{"formula": "rutile GeO₂", "sg": "P4₂/mnm", "xc": "PBEsol", "average volume per atom [A^3/atom]": 9.4, "observed": "volume = 9.20 Å³/atom (diffraction)"}
{"formula": "hexagonal LaSr", "sg": "P6̄m2", "case": "(112̄0) facet, 3.9 Å thick film", "xc": "PBE", "average DOS within approximately ±0.2 eV of the Fermi level [states/eV per atom]": 2.274}
{"formula": "tetragonal NbK₃O₈", "sg": "I4̄2m", "case": "neutral K vacancy (VK) (12-fold site), 24 atoms per supercell", "xc": "LDA", "total spin magnetic moment of the cell [μ_B]": 1, "largest on-site spin moment [μ_B]": 0.125}
{"formula": "GdPd2P2", "sg": "I4/mmm", "case": "(100) surface, 8.2 Å film", "xc": "SevenNet-0 (machine-learned potential)", "surface formation energy [J m⁻²]": 0.78}
{"formula": "tetragonal B₂AlN₃", "sg": "I4̄m2", "case": "(1 0 0) facet, 8.2 Å thick film", "xc": "SCAN", "conduction band minimum below the vacuum level [eV]": 3.80}
{"formula": "hexagonal Co₂NiSiGe", "sg": "P6̄m2", "case": "Fe on the Ni site (FeNi), 1 in every 6, with +1.5% equibiaxial strain parallel to (0001) in the ordered crystal's frame", "xc": "PBE", "unit-cell edge length a [Å]": 3.846, "cell length c [Å]": 4.901, "average distance from the dopant site to its 11 nearest neighbors [Å]": 2.446, "relative change in volume per atom [%]": -0.755}
{"formula": "rhombohedral Al₄Ga₂InYO₁₂", "sg": "R3", "xc": "HSE06@PBE", "computed band gap E_g [eV]": 4.43}
{"formula": "rutile VO₂", "case": "(1 0 0) facet, 9.2 Å thick film", "xc": "PBE", "surface formation energy [J m⁻²]": 0.46}
{"formula": "trigonal ordered GaSe₀.₅S₀.₅", "sg": "P3m1", "case": "two-dimensional crystal, 1L nanosheet", "xc": "PBE+D3(BJ)", "cleavage energy [J m⁻²]": 0.29}
{"formula": "InGaAs2", "sg": "Cm", "xc": "MACE-MPA-0 (machine-learned potential)", "average volume per atom [A^3/atom]": 26.8}
{"formula": "orthorhombic Li₂SiO₃", "sg": "Cmc2₁", "case": "(1 1 0) facet, 4.7 Å thick film", "xc": "PBEsol+D3", "E_vac − E_VBM [eV]": 5.57}
{"formula": "monoclinic InMgPO₅", "sg": "P2₁/c", "xc": "RPBE", "remark": "doubtful", "directionally averaged hole effective mass (harmonic mean) [mₑ]": 4.308}
{"formula": "monoclinic Al₄P₂AsSb", "sg": "Cm", "case": "(0 1 0) facet, 10.1 Å thick film", "xc": "PBE+D4", "E_vac − E_VBM [eV]": 5.32}
{"formula": "LaSi2NbO8", "sg": "I-4m2", "xc": "LDA", "computed band gap E_g [eV]": 2.34}
{"formula": "B2CTe", "sg": "P3m1", "case": "sheet, 5 layers", "xc": "vdW-DF2", "remark": "doubtful: differences from other cells or methods may come from unequal k-meshes, smearings or other settings", "average DOS within approximately ±0.2 eV of the Fermi level [states/eV per atom]": 0.233}
{"formula": "cubic NiVSi", "sg": "F4̄3m", "case": "(1 1 0) facet, 7.8 Å thick film", "xc": "PBE", "remark": "doubtful", "average DOS within approximately ±0.2 eV of the Fermi level [states/eV per atom]": 0.614, "spin polarization near E_F [%]": -12.60}
{"formula": "orthorhombic CsO", "sg": "Immm", "case": "N on the O site (NO), 1/16 substitution", "xc": "PBEsol", "substitutional energy [eV]": 2.78}
{"formula": "rhombohedral AlGa₂InS₆", "sg": "R3", "case": "neutral S vacancy (VS) (site 2 of 2), relative to the pure elements, supercell of 30 atoms", "xc": "rev-vdW-DF2", "remark": "doubtful: it includes the strain energy of another functional's geometry", "E_form [eV]": 2.04}
{"formula": "GaAl4P5", "sg": "I-4m2", "xc": "r2SCAN", "remark": "doubtful: it includes the strain energy of another functional's geometry", "formation energy per atom [eV per atom]": -0.70}
{"formula": "Sb2BiBrI2", "sg": "P21", "case": "(100) surface, 8.7 Å film", "xc": "PBE", "average nearest-neighbor distance [Å]": 2.844, "vertical distance between the film's topmost and bottommost nuclei [Å]": 10.51, "min. internuclear distance [Å]": 2.652}
{"formula": "KNaIn2Te4", "sg": "I422", "xc": "mBJ", "m_e* [mₑ]": 0.33}
{"formula": "orthorhombic Ni₄PtFe₅", "sg": "Pmmm", "case": "Co on the Ni site (CoNi) (next to 8 Fe, 3 Ni and 1 Pt), with 25% cobalt", "xc": "PBEsol", "average DOS within approximately ±0.4 eV of the Fermi level [states/eV per atom]": 0.879, "spin polarization near E_F [%]": -50.27, "total spin magnetic moment of the cell [μ_B]": 17.36, "largest on-site spin moment [μ_B]": 2.803}
{"formula": "SnO", "sg": "Pmn21", "case": "sheet, 3 layers", "xc": "rev-vdW-DF2", "computed lowest direct band-gap energy E_dir [eV]": 2.291, "observed": "bulk SnO (P4/nmm): smallest direct gap = 2.27 eV"}
{"formula": "monoclinic Na₃HF₂", "sg": "C2/m", "case": "(1 0 0) facet, 15.1 Å thick film", "xc": "PBEsol", "remark": "doubtful: it includes the strain energy of another functional's geometry", "surface formation energy [J m⁻²]": 0.56}